DFT results

wolframite-type ScNbO4 [P2/c], +1% biaxial strain in the (001) plane by CHGNet 0.3.0 (machine-learned potential) => energy relative to the unstrained cell 1.560 meV/atom, mean in-plane stress, positive in tension 2.009 GPa
TiGe [No. 198] by HSE06 => lowest optical phonon at the zone centre (negative if imaginary) 21.70 cm⁻¹
Pb2SnF8 [No. 12] by GGA-PBEsol (remark: without LO-TO splitting) => highest zone-center phonon 567 cm-1
Co2PdPt5 [No. 139] by WC => density of states within about 0.2 eV of the Fermi level 1.464 states/eV per atom, spin polarisation near the Fermi level -49.70 %, largest spin moment on one atom 1.970 μB
Tl2In3Br3I2 [No. 12] by GGA-PBEsol => electron effective mass 0.24 m_e
MgZnO2 [No. 123] by evGW0@r2SCAN => calculated smallest direct gap 5.328 eV [observed: MgZnO2 (alloy, P63mc): band gap = 4.5 eV (film)]
CaCd2Zn2Te5 [No. 160] by GGA-PBEsol (remark: without LO-TO splitting) => highest zone-center phonon 230 cm-1
CdGa2O4 [No. 111], -1.2% biaxial strain in the (001) plane by r²SCAN => volume 14 Å³/atom
GeTiO4 [No. 9] by r2SCAN+D3(BJ) => volume 19 Å³/atom
TeO3 [R-3c], at 6 GPa by r²SCAN (remark: without LO-TO splitting) => highest zone-center phonon 883 cm-1
Na2HOCl [No. 11] by r²SCAN (remark: doubtful) => hole mass (harmonic mean over directions) 2.242 m_e
SrO2 [Cmcm] by r²SCAN => lowest optical phonon at the zone centre (negative if imaginary) 94.07 cm⁻¹, mean electronic relative permittivity 2.664, long-wavelength refractive index (mean over directions) 1.632